Computed values

compound  symmetry  experimental value  theory  result
HoPt3  Pm-3m  a = 4.058 Å (ordered Cu3Au type)  r²SCANh  lattice parameter along the a axis 4.066 angstrom
BaIn2O4  P21/c  -  AM05  lattice parameter along the a axis 10.425 angstrom; unit-cell parameter b 5.842 angstrom; c 14.452 angstrom; lattice angle β 110.04 degrees
CeOs4P12  Im-3  a = 8.063 Å (filled skutterudite, LaFe4P12 type)  r²SCAN+D4  lattice parameter along the a axis 8.067 angstrom
CdCl2  R-3m  a = 3.854, c = 17.46 Å (hexagonal)  vdW-DF2  lattice parameter along the a axis 3.991 angstrom; c 17.788 angstrom
Al  Fm-3m  a = 4.04 Å  revPBE+D3  lattice parameter along the a axis 3.949 angstrom
CaAl4O7  C2/c  a = 12.894, b = 8.89, c = 5.449 Å (powder, X-ray diffraction, on the paper's own axes)  SCAN  lattice parameter along the a axis 12.822 angstrom; unit-cell parameter b 8.859 angstrom; c 5.439 angstrom; lattice angle β 106.46 degrees
rock-salt HfC  Fm-3m  a = 4.641 Å  HSE  lattice parameter along the a axis 4.630 angstrom
rutile OsO2  -  a = 4.51, c = 3.19 Å (tetragonal)  PBE+D3  lattice parameter along the a axis 4.485 angstrom; c 3.200 angstrom
EuF3  Pnma  a = 6.623, b = 7.018, c = 4.396 Å (293 K, X-ray diffraction, on the paper's own axes)  vdW-DF-cx  lattice parameter along the a axis 6.626 angstrom; unit-cell parameter b 7.023 angstrom; c 4.372 angstrom
beta-pyrochlore RbOs2O6  -  a = 10.114 Å (β-pyrochlore)  optB86b-vdW  lattice parameter along the a axis 10.151 angstrom
zinc-blende InAs  F-43m  a = 6.04 Å (zincblende, 293 K)  optB86b-vdW  lattice parameter along the a axis 6.130 angstrom
SrFe2As2  I4/mmm  a = 3.929, c = 12.317 Å  DFT-LDA  lattice parameter along the a axis 3.893 angstrom; c 11.059 angstrom
Rb2CuCl4  Cmce  a = 15.54 Å (295 K, neutron powder diffraction, on the paper's own axes)  r²SCANh  lattice parameter along the a axis 15.639 angstrom; unit-cell parameter b 7.160 angstrom; c 7.160 angstrom
hcp Re  P63/mmc  a = 2.76, c = 4.45 Å  revTPSS  lattice parameter along the a axis 2.747 angstrom; c 4.438 angstrom
NdScO3  Pnma  a = 5.776, b = 8.003, c = 5.576 Å (orthorhombic perovskite, Pnma setting, powder X-ray diffraction, on the paper's own axes)  GGA-PBE  lattice parameter along the a axis 5.834 angstrom; unit-cell parameter b 8.081 angstrom; c 5.606 angstrom
Rb2In2(Te4O10)(TeO3)2  P-1  -  optB86b-vdW  lattice parameter along the a axis 5.785 angstrom; unit-cell parameter b 7.587 angstrom; c 11.110 angstrom; unit-cell parameter α 79.91 degrees; lattice angle β 89.29 degrees; lattice angle γ 69.71 degrees